Simulation summary

When BiPb₂Hf₂Sr₂ (No. 9) is calculated with DFT-PBE, the a is 10.49 Å, the b is 14.47 Å, the cell length c is 6.440 Å, the volumetric mass density is 8.910 g/cc, the average nearest-neighbour interatomic distance is 3.057 Å and the conventional unit-cell parameter β is 118.2 deg. When the (10-10) surface of IrCo3Ni2 (P-3m1) (4.4 Å film) is calculated with PET-OMat-S (machine-learned potential), the E_surf is 2.29 J/m². When Sn₂AuIrZr₂(112̄0) surface (No. 160) (t_film = 6.8 Å) is calculated with DFT-PBEsol, the work function φ is 4.31 eV. When a neutral Hᵢ center in Zn₁₂Sc (No. 12) (26-atom simulation cell) is calculated with rev-vdW-DF2, the electronic DOS in a window of about ±0.4 eV centered on the Fermi energy is 0.217 states/eV per atom. We ran PET-MAD-S 1.6 (machine-learned potential) on Rh₃Hf₃Si₂Ge (No. 174) and found that its polycrystalline shear modulus in the Voigt-Reuss-Hill approximation is 88.97 GPa, its Young's modulus E in the Hill approximation is 228.1 GPa, its maximum phonon frequency at Γ (simulation cell) is 365.6 1/cm, its ν_H is 0.282, its longitudinal sound velocity v_l (polycrystalline) is 5.067 km s⁻¹ and its shear sound speed (polycrystalline) is 2.793 km s⁻¹. We ran DFT (LDA) on MnNa₆Te₄ (No. 186) and found that its calculated maximum bandgap in the neighbourhood of the Fermi energy is 1.185 eV and its calculated HOMO-LUMO gap is 1.185 eV. When Ga₂CO(112̄0) surface (No. 160) (t_film = 4.9 Å) is calculated with DFT-r2SCAN, the electron affinity (EA) is 4.82 eV. We ran DFT-r2SCAN on AgYTe₂(100) surface (No. 113) (t_film = 3.5 Å) (remark: doubtful: it includes the strain energy of another functional's geometry) and found that its E_surf is 0.56 J/m². When a sheet of HfSn2SSe5 (Cm) (1 layer) is calculated with DFT (LDA) (remark: doubtful), the electron affinity (EA) is 5.89 eV. When Al (No. 166) is calculated with WC, the electronic DOS in a window of about ±0.4 eV centered on the Fermi energy is 0.242 states/eV per atom. We ran PET-OMat-S (machine-learned potential) on a neutral V_Ga center (next to 6 La and 3 Mg) in GaLaMg (No. 157) (vs. pure elements, 27 atoms/cell) and found that its formation energy E_f is 1.95 eV. We ran PBEsol+SOC on SnAl₃WTi (No. 43) (remark: doubtful: it includes the strain energy of another functional's geometry) and found that its formation enthalpy is 0.05 eV/atom. When MoWNb₂S₈ (No. 8) is calculated with SevenNet-l3i5 (machine-learned potential) (remark: doubtful: it includes the strain energy of another functional's geometry), the formation enthalpy is -0.90 eV/atom. We ran DFT-PBE on alpha-Fe(111) surface (t_film = 4.9 Å) (remark: doubtful) and found that its electronic DOS in a window of about ±0.2 eV centered on the Fermi energy is 1.182 states/eV per atom. We ran DFT-PBE on Sn₂MgO₃(010) surface (No. 11) (t_film = 8.0 Å) and found that its electron affinity (EA) is 3.16 eV. We ran optB88-vdW on the (001) surface of Bi2O3 (P-421c) (11.1 Å film) and found that its electron affinity (EA) is 5.04 eV. When Mn₂YO₄ (No. 15) is calculated with DFT-PBE (remark: not the ground state), the calculated maximum bandgap in the neighbourhood of the Fermi energy is 0.693 eV and the calculated HOMO-LUMO gap is 0.693 eV. We ran DFT-r2SCAN on demicheleite-(I) (BiSI) and found that its conduction-band effective mass is 0.38 m₀. We ran PET-MAD-S 1.6 (machine-learned potential) on an As_Ge center in GeCSi₆ (No. 146) (substituted fraction x = 1/4) and found that its ΔE_sub is 0.05 eV. We ran CHGNet 0.3.0 (machine-learned potential) on the (001) surface of monoclinic ZrO2 (P21/c) (8.0 Å film) and found that its E_surf is 0.91 J/m². When ZrO2 (monoclinic, P21/c) is measured, the mean surface energy is 1.9 J/m² (surface enthalpy, derived from calorimetric data). We ran AM05 on a neutral V_Al center in BiAlW (No. 107) (27-atom simulation cell) and found that its electronic DOS in a window of about ±0.4 eV centered on the Fermi energy is 0.468 states/eV per atom. We ran DFT-r2SCAN on Cd (No. 139) and found that its atomic volume is 22.2 Å3/atom. Experimentally, Cd (P63/mmc) has a volume of 21.59 Å³/atom (diffraction). We ran DFT-PBE on CuAgCl2 (P-4m2) and found that its maximum phonon frequency at Γ (simulation cell) is 217.5 1/cm. When HfGa2-type Al₂Ti is calculated with r2SCAN+rVV10, the electronic DOS in a window of about ±0.4 eV centered on the Fermi energy is 0.420 states/eV per atom.